{"formula": "γ-copper(I) bromide", "measured": "highest zone-centre phonon = 138 cm⁻¹ (single crystal, 80 K, Raman)", "xc": "GGA-PBE", "remark": "without LO-TO splitting", "highest-frequency Γ mode without LO–TO splitting [cm-1]": 120}
{"formula": "TaSbO5", "sg": "Pmc2_1", "xc": "MACE-MPA-0+D3(BJ) (machine-learned potential)", "remark": "doubtful; without LO-TO splitting", "highest-frequency Γ mode without LO–TO splitting [cm-1]": 914}
{"formula": "ordered In0.5Ga0.5S", "sg": "P-6m2", "case": "at 0.5 GPa", "xc": "PBE+D3(BJ)", "remark": "without LO-TO splitting", "highest-frequency Γ mode without LO–TO splitting [cm-1]": 334}
{"formula": "Ni2PCl", "sg": "P-4m2", "case": "+3% biaxial strain in the (001) plane, other dimensions held", "xc": "GGA-PBE", "remark": "without LO-TO splitting", "highest-frequency Γ mode without LO–TO splitting [cm-1]": 449}
{"formula": "hcp In", "sg": "P63/mmc", "xc": "RPBE", "remark": "without LO-TO splitting", "highest-frequency Γ mode without LO–TO splitting [cm-1]": 95}
{"formula": "AlH3", "sg": "R-3c", "case": "-2.4% biaxial strain in the (0001) plane, other dimensions held", "xc": "MACE-MPA-0 (machine-learned potential)", "remark": "without LO-TO splitting", "highest-frequency Γ mode without LO–TO splitting [cm-1]": 1966}
{"formula": "In2GaAlSb4", "sg": "P3m1", "case": "-1.2% biaxial strain in the (0001) plane", "xc": "PET-MAD-S 1.6 (machine-learned potential)", "remark": "without LO-TO splitting", "highest-frequency Γ mode without LO–TO splitting [cm-1]": 316}
{"formula": "TaTiO4", "sg": "Pmmm", "xc": "PET-OMat-S (machine-learned potential)", "remark": "without LO-TO splitting", "highest-frequency Γ mode without LO–TO splitting [cm-1]": 706}
{"formula": "Tl2CdGeTe4", "sg": "I-42m", "xc": "r²SCAN", "remark": "without LO-TO splitting", "highest-frequency Γ mode without LO–TO splitting [cm-1]": 221}
{"formula": "MoOs2Al", "sg": "Fm-3m", "xc": "MACE-MPA-0 (machine-learned potential)", "remark": "without LO-TO splitting", "highest-frequency Γ mode without LO–TO splitting [cm-1]": 258}
{"formula": "Ag2PbAsI", "sg": "P3m1", "case": "-0.75% biaxial strain in the (0001) plane", "xc": "MACE-MPA-0 (machine-learned potential)", "remark": "without LO-TO splitting", "highest-frequency Γ mode without LO–TO splitting [cm-1]": 170}
{"formula": "wurtzite SiGe", "sg": "P63mc", "case": "-2.4% uniaxial strain along [11-20]", "measured": "Si0.5Ge0.5 (diamond-type random alloy, Fd-3m): highest zone-centre phonon = 490 cm⁻¹ (film, 300 K, Raman scattering)", "xc": "GFN1-xTB (tight binding)", "remark": "without LO-TO splitting", "highest-frequency Γ mode without LO–TO splitting [cm-1]": 345}